Simulation summary

Bi2O2S (Pnnm), at 4 GPa by DFT-r2SCAN -> mean electronic dielectric constant ε_∞ 9.720, polarization-averaged long-wavelength refractive index 3.118
trigonal Ni9Ga2Ge (P-3m1) by r2SCAN+rVV10 -> cell volume per atom 11 Å^3/atom
hexagonal Ti4InC2P (P-6m2) by DFT-PBEsol -> N(E) within ~0.2 eV of E_F 0.506 states/eV per atom, modulus of rigidity (Hill average) 108.8 GPa, VRH Young's modulus 265.9 GPa, elastic stiffness c11 297.1 GPa, elastic stiffness c12 88.50 GPa, elastic stiffness c13 91.65 GPa
tetragonal KNaCdS2 (I-4m2) by PET-OMAD-S (machine-learned potential) -> minimum optical phonon frequency ω_min at the Γ point (imaginary modes negative) 36.21 cm-1
YRu2AlSi (I4mm) by DFT-PBEsol (remark: without LO-TO splitting) -> highest Γ-point phonon frequency 409 cm-1
SrYAl2 (Amm2), on the lattice of SrCaAl2 by WC -> computed energy gap 0.0 eV
cubic AcSCl (F-43m) by BLYP+SOC -> minimum optical phonon frequency ω_min at the Γ point (imaginary modes negative) 132.5 cm-1
trigonal Sr3Ga3Ge2SbO14 (P321), under biaxial strain of -1.5% in the (0001) plane by DFT-PBEsol -> minimum optical phonon frequency ω_min at the Γ point (imaginary modes negative) 39.05 cm-1, mean electronic dielectric constant ε_∞ 3.561, polarization-averaged long-wavelength refractive index 1.887, optical birefringence (extraordinary minus ordinary) 0.046
monoclinic Ag2ZnGeSe3S (Cm) by PET-OMAD-S (machine-learned potential) -> v_t (polycrystal) 1.815 km/s, Debye temperature from elastic constants 212.9 K
orthorhombic Rb2PdTeSe (Imm2) by r2SCAN0 -> computed minimum direct band gap 3.064 eV
Al4NP2Sb (P-4m2) by SOGGA -> N(E) within ~0.2 eV of E_F 0.045 states/eV per atom
tetragonal Hf4RuCo (I422) by DFT-HSE06 -> heat of formation -0.3 eV/atom
tetragonal MgAu2Al (P4/mmm) by PET-OMAD-S (machine-learned potential) -> elastic stiffness c44 47.32 GPa, Hill-averaged Poisson ratio 0.381, aggregate compressional wave velocity V_P 3.543 km/s, v_t (polycrystal) 1.556 km/s, Debye temperature from elastic constants 205.5 K
tetragonal NaHgSbO4 (I-4) by GW (G₀W₀@HSE06) -> computed energy gap 3.5 eV
rhombohedral Co5Al2 (R-3m) by DFT-PBEsol -> minimum optical phonon frequency ω_min at the Γ point (imaginary modes negative) 143.6 cm-1
Ca2PN3 (Cmc21) by evGW@r2SCAN -> computed energy gap 4.2 eV
AsPO4 (Cmcm) by optB86b-vdW -> cell volume per atom 13 Å^3/atom [expt.: AsPO4 (Pnma): volume 12.71 Å³/atom (diffraction)]
tetragonal CsRbTe (P4/nmm) by DFT-PBEsol -> modulus of rigidity (Hill average) 4.95 GPa, VRH Young's modulus 13.05 GPa, elastic stiffness c11 18.51 GPa, elastic stiffness c12 9.29 GPa, elastic stiffness c13 8.27 GPa
tetragonal LaAu4 (I4/mmm) by mBEEF -> heat of formation -0.7 eV/atom
monoclinic Ru2RhPt (P2/m) by DFT-HSE06 -> mean Fermi speed 5.487 10⁵ m/s
hexagonal TiCuAl (P63/mmc) by DFT-r2SCAN -> heat of formation -0.3 eV/atom
fcc Ir by DFT-r2SCAN -> unit cell dimension a 3.845 Å, theoretical density 22.46 g cm⁻³, average nearest-neighbor distance 2.719 Å, shortest Ir–X distance (X in the first shell) 2.719 Å, first-shell Ir bond distance (max.) 2.719 Å [expt.: a = 3.838 Å (fcc), density 22.55 g/cm³ (fcc, 298 K)]
monoclinic Na2CaHfTe4 (P2/m), pressure: 6 GPa by DFT-r2SCAN -> minimum optical phonon frequency ω_min at the Γ point (imaginary modes negative) 51.76 cm-1
cubic perovskite BaZrO3 by r2SCAN+D3(BJ)-ATM -> static k value 52 [expt.: static permittivity 43 (cubic perovskite)]